Simulation summary

TASK predicts that BaSrSc2Se6 (space group Cm) has a calculated band gap Eg of 2.2 eV.
In experiments on NiS (hexagonal NiAs-type, low-temperature phase, P63/mmc), the band gap is 0.15 eV (single crystal, optical reflectivity). DFT (LDA) predicts that cubic nickel sulphide (space group F-43m) has a calculated band gap Eg of 0.0 eV.